DFT results

| compound | space group | observed | theory | result |
|---|---|---|---|---|
| RbIrSbO6 | P312 | - | r2SCAN meta-GGA | effective mass of electrons 2.10 mₑ |
| RbCuAuCl6 | P1, no. 1 | - | r2SCAN+U+rVV10 | fully spin-polarised energy range at the top of the valence band 0.11 eV; conduction band edge splitting ΔE_c between spin channels 0.31 eV |
| IrTe2S6 | C2/m | - | r2SCAN+rVV10 | L* value 66; color coordinate a* -1; b* -3; chroma C* 4 |
| Na5RuO5 | C2/m, no. 12 | - | r2SCAN meta-GGA | splitting between the top valence band and the next same-spin band 0.16 eV |
| HfCuAs2 | P4/nmm, no. 129 | - | r2SCAN meta-GGA | Fermi-level DOS projected onto Hf 5d orbitals (per eV per Hf atom) 0.84; Fermi-level DOS projected onto Cu 3d orbitals (per eV per Cu atom) 0.066; Fermi-level DOS projected onto As 4s orbitals (per eV per As atom) 0.035; Fermi-level DOS projected onto As 4p orbitals (per eV per As atom) 0.15 |
| Ca2Zn2P3 | C2/m | - | r2SCAN meta-GGA | single-crystal elastic constant C11 136 GPa; single-crystal elastic constant C12 27.8 GPa; single-crystal elastic constant C13 34.7 GPa; single-crystal elastic constant C22 149 GPa; single-crystal elastic constant C23 41.1 GPa; single-crystal elastic constant C33 129 GPa |
| RbLiNpBr5 | C2/c, no. 15 | - | r2SCAN+U | average Bader charge of Rb 0.88 e; average Bader charge of Li 0.90 e; average Bader charge of Np 2.01 e; average Bader charge of Br -0.76 e |
| Mg5MnPt6 | Immm, no. 71 | - | r2SCAN meta-GGA | calculated E_gap with SO coupling 0.00 eV |
| K4CuNi3F12 | I4/mmm | - | r2SCAN+U | magnetic moment per atom 0.00 μB/atom |
| Sr4F9 | I4/mmm, no. 139 | - | r2SCAN meta-GGA | fully spin-polarised energy range at the top of the valence band 0.03 eV; conduction band edge splitting ΔE_c between spin channels 7.35 eV |
| CrCoP2 | P21/m | - | r2SCAN meta-GGA | mean atomic volume 12.9 Å³ per atom |
| NdMg2Ag | Fm-3m, no. 225 | - | r2SCAN meta-GGA | E_f -0.11 eV/atom |
| SrSnO3 | R-3, no. 148 | SrSnO3 (Pnma): field gradient asymmetry = 0.73 (for Sr, by nuclear magnetic resonance), quadrupole coupling = 31.6 MHz (for Sr, for ⁸⁷Sr, by nuclear magnetic resonance) | r2SCAN meta-GGA | V_zz(Sr) 0.90 ×10²¹ V/m²; EFG asymmetry (Sr) 0.00; modulus of the strontium nuclear quadrupole coupling e²Qq/h 6.66 MHz; highest pure quadrupole resonance frequency of strontium 1.11 MHz; V_zz(Sn) 1.97 ×10²¹ V/m²; EFG asymmetry (Sn) 0.00 |
| MgMnRu2C | P4/mmm, no. 123 | - | r2SCAN meta-GGA | modulus of the manganese nuclear quadrupole coupling e²Qq/h 80.9 MHz; highest pure quadrupole resonance frequency of manganese 23.8 MHz; V_zz(Ru) 9.73 ×10²¹ V/m²; EFG asymmetry (Ru) 0.82; modulus of the ruthenium nuclear quadrupole coupling e²Qq/h 108 MHz; highest pure quadrupole resonance frequency of ruthenium 29.5 MHz |
| BaCaGa4O8 | Imm2, no. 44 | - | r2SCAN meta-GGA | pressure derivative of the band gap 26.8 meV/GPa; calculated band gap volume deformation potential -2.45 eV; calculated V(∂E_g^dir/∂V) -2.43 eV; incompressibility K 91.3 GPa |
| Ba2Ga3Al4Ge | P-4m2, no. 115 | - | r2SCAN meta-GGA | bare intraband plasma frequency ħω_p 4.60 eV; lowest of the three principal unscreened plasma energies 1.74 eV; lowest plasmon energy 12.12 eV; opaque-surface solar absorptance α_sol 40 %; VLT (10 nm film) 15 %; spectral width of the indefinite-permittivity range 0.16 eV |